Computed values

TiCo2Al (P4/mmm), -2.4% uniaxial strain along [001], other dimensions held
functional: DFT (PBEsol)
mean nearest-neighbor separation: 2.483 angstrom
shortest bond length from Ti to its first coordination sphere: 2.483 angstrom
distance from titanium to the furthest atom in its first coordination sphere: 2.931 angstrom

PtZrS2Se2 (Pm, #6), at the lattice parameters of TiPtS2Se2
functional: PBE+D3(BJ)
remark: doubtful: the gap is so narrow that the bands may be crossed or inverted
calculated Eg: 0.07 eV

Ag7InO4 (P2/m, #10)
functional: SevenNet-l3i5 (machine-learned potential)
Voigt–Reuss–Hill shear modulus: 3.92 GPa
VRH Young's modulus: 11.37 GPa

VBiS4 (P2/m, #10)
functional: DFT-LDA
density of states within about 0.2 eV of the Fermi energy: 0.367 states/eV per atom
largest single-site spin moment (m_max): 0.000 μB

cuprite (red copper oxide)
functional: r2SCAN meta-GGA
electron effective mass: 0.92 m₀
lab value: electron mass = 0.99 m_e (cuprite)

VTa3C4 (C2/m, #12), at the lattice parameters of Ta3NbC4
functional: DFT (PBE)
mean nearest-neighbor separation: 2.210 angstrom
⟨dNN⟩ (V site, 6-fold coordination): 2.218 angstrom

Ga2AlBN4 (Cm), at 3 GPa
functional: DFT (PBE)
calculated Eg: 1.95 eV

AlGaN2 (P3m1, #156)
functional: PET-OMAD-S (machine-learned potential)
remark: without LO-TO splitting
ω_max(Γ): 692 cm^-1

RuZrBa2O6 (Fm-3m, #225)
functional: SevenNet-l3i5 (machine-learned potential)
bulk modulus K: 156 GPa

NaBr2F (P4/mmm), at 1.5 GPa
functional: r2SCAN+D4
calculated lowest direct band-gap energy E_dir: 0.902 eV

SnHf2GeO8 (Immm, #71), +1% (100) biaxial strain
functional: DFT (PBE)
calculated lowest direct band-gap energy E_dir: 2.020 eV

hexagonal zinc monosulfide, -2% (0001) biaxial strain
functional: DFT (PBE)
V/N: 19.6 Å3/atom
lab value: unstrained ZnS (P63mc): volume = 19.81 Å³/atom (diffraction)

CrAu4 (I4/m), no spin
functional: DFT (PBE)
V/N: 16.7 Å3/atom

Fe3La4O10 (I4/mmm, #139)
functional: DFT (PBEsol)
remark: doubtful
net spin moment: 0.49 μB/atom

Mg4GeSiO8 (P3m1, #156)
functional: DFT (PBE)
V/N: 11.3 Å3/atom

W3NbSe6Te2 (Pm, #6), +1.6% axial strain along [010] at fixed cross-section
functional: optB88-vdW
remark: doubtful
density of states within about 0.4 eV of the Fermi energy: 0.272 states/eV per atom

Ta3LaO9 (C2/m, #12), +1.6% axial strain along [001] at fixed cross-section
functional: DFT (PBEsol)
mean nearest-neighbor separation: 2.009 angstrom
shortest bond length from La to its first coordination sphere: 2.588 angstrom
distance from lanthanum to the furthest atom in its first coordination sphere: 2.822 angstrom

CuGeO2 (P4/nmm, #129)
functional: rev-vdW-DF2
V/N: 13.4 Å3/atom

CdAu4K2S4 (Ibam, #72), +1% (010) biaxial strain
functional: DFT (PBE)
cell length a: 7.158 angstrom
lattice parameter b: 10.74 angstrom
c: 14.98 angstrom
ρ: 6.379 g cm⁻³
mean nearest-neighbor separation: 2.537 angstrom
shortest bond length from S to its first coordination sphere: 2.328 angstrom
lab value: CdAu4K2S4 (Ibam): a = 6.973, b = 10.568, c = 14.69 Å (diffraction, on the paper's own axes)

GeY2Sb2Te7 (P3m1, #156), -3% (0001) biaxial strain
functional: DFT-LDA
V/N: 29.4 Å3/atom

NiAs-type MoN (P63/mmc), +1% biaxial strain in the (0001) plane, other dimensions held
functional: DFT-LDA
density of states within about 0.2 eV of the Fermi energy: 0.466 states/eV per atom
average band velocity magnitude at EF: 6.916 10⁵ m/s

RuO2 (P42/mnm), -1.2% biaxial strain in the (001) plane
functional: DFT (PBEsol)
density of states within about 0.2 eV of the Fermi energy: 0.538 states/eV per atom
E(ε) − E(0): 4.342 meV per atom
mean in-plane stress σ∥ (positive = tensile): -5.418 GPa

AlGa2P3 (I-4m2, #119), +0.75% (001) biaxial strain
functional: r2SCAN+D4
calculated lowest direct band-gap energy E_dir: 1.970 eV

Zn2EuPAs (P3m1, #156), shear strain of +2.4% between the [11-20] and [1-100] directions
functional: DFT (PBE)
largest single-site spin moment (m_max): 6.563 μB
E(ε) − E(0): 1.606 meV per atom
tangential stress: 1.014 GPa

zincblende zinc monoselenide, biaxially strained by -2.25% in the (110) plane, cell otherwise fixed
functional: DFT (PBEsol)
remark: without LO-TO splitting
ω_max(Γ): 227 cm^-1
lab value: unstrained ZnSe (zinc blende, F-43m): highest zone-centre phonon = 205 cm⁻¹ (powder, 300 K, Raman scattering)

Ni2GeSi (Pmc21), -1.5% uniaxial strain along [010], other dimensions held
functional: DFT (PBE)
density of states within about 0.2 eV of the Fermi energy: 0.288 states/eV per atom
E(ε) − E(0): 1.778 meV per atom
axial stress under uniaxial loading (tensile positive): -3.134 GPa

LiNbO3-type magnesium titanium trioxide
functional: DFT (PBE)
wavenumber of the lowest-lying optical phonon at the Brillouin zone centre (negative if imaginary): 234.7 cm^-1
mean high-frequency relative permittivity: 5.034
direction-averaged n(0): 2.244
ne − no: -0.133
lab value: MgTiO3 (geikielite (hexagonal), R-3): refractive index = 2.19 (mean index)

ZnSiO3 (C2/m)
functional: MACE-MPA-0 (machine-learned potential)
formation energy: -2.18 eV/atom
lab value: ZnSiO3 (phase not stated): formation enthalpy = -2.554 eV/atom (298 K)

TiZrBa2O6 (P4/mmm, #123), +1% (001) biaxial strain
functional: DFT (PBE)
E(ε) − E(0): 2.638 meV per atom
mean in-plane stress σ∥ (positive = tensile): 3.055 GPa

TcCo2O4 (Imma, #74)
functional: PBE+U
net spin moment: 0.42 μB/atom

InSe (I4/mcm), on the lattice of InTe
functional: DFT (PBEsol)
mean nearest-neighbor separation: 2.869 angstrom
⟨dNN⟩ (Se site, 2-fold coordination): 2.648 angstrom

SnNbSr2O6 (C2/m, #12)
functional: SevenNet-l3i5 (machine-learned potential)
V/N: 13.9 Å3/atom